Calculated properties

PET-MAD-S 1.6 (machine-learned potential) gives Na₅LiSe₆ (P-62m, #189) a volume of 25 Å³ per atom.
PET-OMAD-S (machine-learned potential) predicts that GaAl₂N₃ (P-3m1, #164) (+3.6% (10-10) biaxial strain) has an energy relative to the unstrained cell of 37.33 meV/atom and a mean in-plane stress, positive in tension of 17.48 GPa.
PBE gives Pb2HfSnO6 (Amm2) a volume of 14 Å³ per atom.
PBE+D3(BJ) predicts that a two-dimensional crystal of V₄SSeTe₆ has a computed band gap of 0.0 eV.
PBEsol gives a two-dimensional crystal of chromium(III) bromide a largest spin moment on one atom of 2.848 μB.
PBE predicts that B1 indium(III) nitride (+1.6% strain along [001], no Poisson relaxation) has a lowest optical phonon at the zone centre (negative if imaginary) of 188.0 cm⁻¹.
PBEsol predicts that Nb₃W₂Mo₂ (Fmm2, #42) (+1.5% (001) biaxial strain) has a volume of 16 Å³ per atom.
rev-vdW-DF2 predicts that Ge₃Cl₈ (P2₁/c, #14) (uniaxially strained by +0.8% along [010]) (remark: doubtful) has a mean electron mass of 1.45 electron masses.
PBEsol gives ordered CsCl₀.₆Br₀.₄ (Cmmm, #65) a mean electron mass of 0.32 electron masses.
PET-OMAD-S (machine-learned potential) predicts that CoAgCu₂Al₆ (P3m1, #156) (+4.5% shear, axes [1-100] and [11-20]) has an energy relative to the unstrained cell of 5.321 meV/atom and a shear stress of 2.528 GPa.
PBE+D3(BJ) predicts that ceria (cerium dioxide) (+2% strain along [110], no Poisson relaxation) has an energy relative to the unstrained cell of 4.238 meV/atom and a uniaxial stress, positive in tension of 4.876 GPa.
LDA predicts that ordered AlP₀.₇₅As₀.₂₅ (I-42m, #121) (-1% (001) biaxial strain) has a hole mass (harmonic mean over directions) of 0.323 m_e, an energy relative to the unstrained cell of 1.687 meV/atom and a mean in-plane stress, positive in tension of -1.329 GPa.
PBEsol predicts that cobalt (Fm-3m, #225) (-1.2% (001) biaxial strain) has a volume of 10 Å³ per atom. Experiment gives unstrained Co (Fm-3m) a volume of 11.13 Å³/atom (diffraction).
PBE predicts that La4S5O (Cm) (-1.2% biaxial strain in the (001) plane) has a lattice constant a of 16.91 Å, a lattice constant b of 4.237 Å, a lattice constant c of 7.891 Å, a density of 4.757 g/cm³, a mean distance to the nearest neighbour of 2.686 Å and a shortest distance from S to its first shell of neighbours of 2.788 Å.
PET-MAD-S 1.6 (machine-learned potential) predicts that SnSi7C8 (P3m1) (-1.2% biaxial strain in the (0001) plane) has an energy relative to the unstrained cell of 5.139 meV/atom and a mean in-plane stress, positive in tension of -6.338 GPa.
PBEsol gives MgCdZn₂S₄ (Amm2, #38) a mean electron mass of 0.19 electron masses.